Cs2ZrCl6 (space group P-3m1) | PET-OMAD-S (machine-learned potential) | V/N 30.1 Å^3/atom [measured: Cs2ZrCl6 (Fm-3m): volume = 31.31 Å³/atom (diffraction)]
CsKSe (space group P4/nmm) | sX-LDA | V/N 36.8 Å^3/atom
ordered PbCdS1.5Te0.5 (space group Pm) | GGA-PBEsol | V/N 29.3 Å^3/atom
HfSnO4 (space group C2/c), under biaxial strain of +1.5% in the (100) plane | r2SCAN+SOC | V/N 11.6 Å^3/atom